Within SevenNet-l3i5+D3(BJ) (machine-learned potential), C10H4F2O2Se (Pnma) (remark: without LO-TO splitting) is found to have a highest-frequency Γ mode without LO–TO splitting of 3339 cm⁻¹.

Within DFT-r2SCAN, CdZn3SnO6 (R3m, no. 160) is found to have a cell length a of 3.390 angstrom, a lattice constant c of 41.99 angstrom, a mass density of 6.237 g/cm³, an average nearest-neighbor distance of 2.017 angstrom, a shortest Sn nearest-neighbour distance of 2.030 angstrom and a maximum first-shell bond length around tin of 2.262 angstrom.

tetragonal strontium tin oxide (+3% (001) biaxial strain, out-of-plane dimension fixed) was studied in DFT-PBEsol (remark: doubtful), where its hole effective mass (harmonic mean over directions) equals 1.811 m0.

β-trisilicon tetranitride (uniaxial strain ∥ [0001]: -0.8%) was studied in PET-OMat-S (machine-learned potential), where its atomic volume equals 10.6 Å³/atom. When unstrained Si3N4 (P63/m) is measured, the volume is 10.40 Å³/atom (295 K, diffraction).

Within WC, Nb4Mn4Ni4Tl3Ga (P-43m) (remark: not the ground state) is found to have a density of states within about 0.4 eV of the Fermi energy of 1.165 states/eV per atom, a DOS spin polarization near EF of -28.91 % and a maximum spin magnetic moment on a single atom of 2.175 μ_B.

Within HSEsol, Cr2PtB2 (Immm, no. 71) (same cell size and shape as Cr2NiB2) is found to have a calculated electronic band gap of 0.00 eV.

Within vdW-DF, MnPtCu2 (P4/mmm, no. 123) is found to have an atomic volume of 14.2 Å³/atom.

Within PET-OMat-S+D3(BJ) (machine-learned potential), CuAgSbO3 (Pc, no. 7) (under an applied pressure of 10 GPa) is found to have an atomic volume of 12.0 Å³/atom.

Ag2SnSe3 (Cmc21, no. 36) was studied in DFT-PBEsol, where its atomic volume equals 27.0 Å³/atom.

Within DFT-HSE06, Hg4SeS (R-3m, no. 166) is found to have a density of states within about 0.4 eV of the Fermi energy of 0.227 states/eV per atom.

Rb2PbGe2Te4 (C2/m, no. 12) was studied in DFT-HSE06, where its calculated electronic band gap equals 1.07 eV.

Within DFT-PBEsol, Y3In3Si (Imm2) is found to have an atomic volume of 24.9 Å³/atom.